Within rVV10, TiPt2S2Se4 (space group Cm) (remark: without LO-TO splitting) is found to have an ω_max(Γ) of 375 cm-1. Within PBEsol, LaMo2Si2C (space group #123) is found to have a ρλ perpendicular to the c-axis of 15.25 10⁻¹⁶ Ω m², a (ρλ)_c of 17.27 10⁻¹⁶ Ω m², a polycrystalline Poisson's ratio ν (Hill average) of 0.247, a polycrystalline longitudinal sound velocity of 6.870 km s⁻¹, a S-wave velocity of the polycrystalline material of 3.982 km s⁻¹ and a θD from the mean sound velocity of 522.3 K. Within PBEsol, PbSnS2 (space group #59) is found to have a lowest zone-centre optic mode frequency (negative when imaginary) of -83.45 cm-1. Within r2SCAN, α-ZnP2 (space group P43212) (+2% biaxial strain in the (001) plane) is found to have a strain energy per atom of 7.002 meV per atom and an average in-plane stress (σxx + σyy)/2 (tensile > 0) of 2.786 GPa. ordered Ga0.25Al0.75N (space group #160) was studied in HSE06, where its computed band-gap energy equals 4.19 eV. As measured, Ga0.25Al0.75N (alloy, wurtzite, P63mc) has a band gap of 5.25 eV (film, 300 K, deep-UV photoluminescence). Within HSE06, ordered Mg0.5Zn0.5S0.75Te0.25 (space group #156) is found to have a mean atomic volume of 23.6 Å^3/atom. Within HSE06, CeCuOSe (space group #129) is found to have a mean atomic volume of 17.9 Å^3/atom. Within r2SCAN, Au2AgZn (space group P4/mmm) (at 12 GPa) (remark: without LO-TO splitting) is found to have an ω_max(Γ) of 201 cm-1. Within r²SCAN+rVV10, hexagonal yttrium disilicide (+3.6% uniaxial strain along [1-100]) is found to have an average DOS within approximately ±0.2 eV of the Fermi level of 0.452 states/eV per atom, an average electron speed at the Fermi level of 7.658 10⁵ m/s and a uniaxial stress (+ tensile, − compressive) of -1.760 GPa. Within MACE-MPA-0 (machine-learned potential), Co3Cu (space group #71) is found to have a frequency of the highest optical mode at Γ in the computed cell of 234.5 cm-1. Within optB86b-vdW+SOC, Ti2CrN (space group #166) is found to have a magnetic moment per atom of 0.34 μ_B/atom. Within PET-OMAD-S (machine-learned potential), VMo3 (space group #225) is found to have a formation energy per atom of -0.10 eV/atom. Within HSE06+D3(BJ), PtNiO4 (space group #12) is found to have a computed band-gap energy of 1.50 eV. Within r2SCAN, B3 beryllium selenide (+0.5% biaxial strain in the (001) plane) (remark: without LO-TO splitting) is found to have an ω_max(Γ) of 492 cm-1. As measured, BeSe (F-43m) has a highest zone-centre phonon of 501 cm⁻¹ (film, Raman scattering). InGaAs2 (space group Cm) was studied in r2SCAN, where its mean separation ⟨d⟩ between indium and its 4 closest neighbors equals 2.637 Å and its mean separation ⟨d⟩ between gallium and its 4 closest neighbors equals 2.465 Å. Within LDA, HgGa2Se2 (space group #166) is found to have an electron effective mass m* of 0.23 m0. Within r2SCAN, SnS2 (space group Pna21) is found to have a mean atomic volume of 28.5 Å^3/atom. Within SCAN+rVV10, V6Mo3MnCr2 (space group #65) (-1.2% uniaxial strain along [010]) is found to have an average DOS within approximately ±0.4 eV of the Fermi level of 0.747 states/eV per atom. Within LDA, Ga4N3As (space group #156) (+3% uniaxial strain along [1-100]) is found to have a computed band-gap energy of 0.00 eV. Within r2SCAN, MoPt3Al2 (space group #123) is found to have a mass density of 13.96 g/cc, an average nearest-neighbor distance ⟨dNN⟩ of 2.666 Å, an a-axis lattice constant of 2.791 Å, a unit-cell parameter c of 11.22 Å and an avg. NN distance at the Pt site (8 neighbors) of 2.704 Å. Cu3AsSe4 (space group P-43m) (at 0.5 GPa) was studied in LDA (remark: without LO-TO splitting), where its ω_max(Γ) equals 233 cm-1. Within r2SCAN, Sc3In3Al2N8 (space group P2/m) (remark: without LO-TO splitting) is found to have an ω_max(Γ) of 676 cm-1. TiPt2Ga (space group #194) was studied in BLYP, where its mean atomic volume equals 17.3 Å^3/atom. InNbO3 (space group #99) was studied in HSE06, where its mass density equals 5.126 g/cc, its average nearest-neighbor distance ⟨dNN⟩ equals 2.034 Å, its a-axis lattice constant equals 3.808 Å and its avg. NN distance at the In site (8 neighbors) equals 2.892 Å.